According to DFT (r2SCAN), K<sub>4</sub>Cu<sub>3</sub>O<sub>6</sub> (space group #8) has a net magnetic moment of 0.08 μB per atom.
At the r2SCAN+D4 level, Li<sub>6</sub>AsI<sub>3</sub> (space group #186) shows a density of 3.19 g/cm³.
According to DFT (r2SCAN), Sc<sub>4</sub>Be<sub>3</sub>Ge<sub>4</sub> (space group #156) has a formation energy of -0.60 eV per atom.
At the r2SCAN+D4 level, α-molybdenum trioxide shows a volume of 12.6 Å³ per atom. Experiment gives MoO3 (Pnma) a volume of 12.69 Å³/atom (diffraction).
According to DFT-PBE, TiCrAl (space group #74) has a formation energy of -0.16 eV per atom.
At the DFT (r2SCAN) level, rutile MnF2 (space group P42/mnm) shows a formation energy of -2.89 eV per atom. As measured, MnF2 (P42/mnm) has a formation enthalpy of -803 kJ/mol (298 K).
At the DFT (r2SCAN) level, NaRhGeO<sub>4</sub> (space group #74) shows a net magnetic moment of 0.00 μB per atom.
At the rev-vdW-DF2 level, BiCdO<sub>2</sub>Cl (space group #99) shows a theoretical band gap of 1.51 eV.
According to r2SCAN+rVV10, NaCuS (space group #129) has a theoretical least direct gap of 0.88 eV.
At the r2SCAN+rVV10 level, Ti<sub>2</sub>Os (space group #139) shows a density of 10.42 g/cm³, an energy above competing phases of 39 meV/atom, a cohesive energy of 6.66 eV/atom and a states at Fermi level of 1.02 per eV per atom.
According to r2SCAN+U, CuNiO(SO<sub>4</sub>) (space group #2) has a volume of 11.7 Å³ per atom.
At the r2SCAN+rVV10 level, MnSbO<sub>4</sub> (space group #88) shows a largest atomic moment of 3.31 μB, a magnetisation of 0.70 T and a lead of parallel spins over the best other order of 12 meV per magnetic atom.